Computed values

r²SCAN gives ScZr (Pm-3m, no. 221) a V/N of 23.6 Å^3/atom.
r2SCAN+rVV10 predicts that NaSbP2Se6 (P21, no. 4) has a V/N of 25.6 Å^3/atom.
r²SCAN predicts that TiV2B4C (R-3m, no. 166) has a V/N of 8.3 Å^3/atom.
r²SCAN predicts that TiTaOs2 (Fm-3m, no. 225) has a V/N of 15.3 Å^3/atom.
r²SCAN predicts that Fr2PoO3 (Pnma, no. 62) has a V/N of 29.6 Å^3/atom.
r2SCAN+rVV10 gives Cs3BiBr6 (P42/m) a V/N of 38.4 Å^3/atom.
HSE06 gives malayaite (CaSnSiO5) a V/N of 12.3 Å^3/atom. In experiments on it, the volume is 12.16 Å³/atom (diffraction).
r²SCAN predicts that SrMg2Al2 (I4/mmm, no. 139) has a V/N of 25.8 Å^3/atom.